| Formula | Symmetry | System | Theory | Remark | Result | experiment |
|---|---|---|---|---|---|---|
| silver(II) hexafluoroantimonate (AgSb2F12) | P-1, triclinic | - | PBEsol+D3(BJ) | doubtful: it includes the strain energy of another functional's geometry | energy of formation -2.0 eV/atom | - |
| KRuO3 | P2_1/c, monoclinic | - | r2SCAN | - | energy of formation -1.4 eV/atom | - |
| Cs2TaOCl5 | I4mm, tetragonal | - | HSE06 | - | lattice constant a 7.192 Å; lattice constant c 11.05 Å; density 3.719 g/cm³; mean distance to the nearest neighbour 2.551 Å | - |
| RbKCu2H4 | F-43m, cubic | - | PBEsol | - | hole mass (harmonic mean over directions) 0.632 m_e | - |
| Hf6AlGaN | P3m1 | - | PET-OMat-S (machine-learned potential) | - | shear modulus (Hill average) 63.83 GPa; Young's modulus (Hill average) 164.0 GPa; elastic constant C11 220.6 GPa; elastic constant C12 88.28 GPa; elastic constant C13 78.13 GPa; elastic constant C33 213.0 GPa | - |
| K2PbSnGeS4 | Cm, monoclinic | - | PET-MAD-S 1.6 (machine-learned potential) | - | volume 27 Å³/atom | - |
| Mo5Ga2C3 | R-3m, rhombohedral | - | PET-OMat-S (machine-learned potential) | - | elastic constant C44 122.9 GPa; Poisson's ratio (Hill average) 0.284; longitudinal speed of sound in a polycrystal 6.156 km/s; transverse speed of sound in a polycrystal 3.382 km/s; elastic Debye temperature 479.2 K | - |
| Cu3Sn | I4/mmm, tetragonal | - | PBEsol | - | volume 14 Å³/atom | Cu3Sn (Cmcm): volume = 14.28 Å³/atom (293 K, diffraction) |
| Nb4TiC5 | R-3m, rhombohedral | - | r2SCAN | - | volume 11 Å³/atom | - |
| CdCoF5 | Immm, orthorhombic | [010]–[001] shear strain: +3.6% | v2-sregTM | - | net moment 0.6 μB/atom | - |
| CdPd5Zn2 | P4_2/mmc, tetragonal | - | PBEsol | - | energy of formation -0.4 eV/atom | - |
| Mg2VO3 | Immm, orthorhombic | +2% axial strain in the [010] direction | N12-SX | - | largest spin moment on one atom 2.528 μB | - |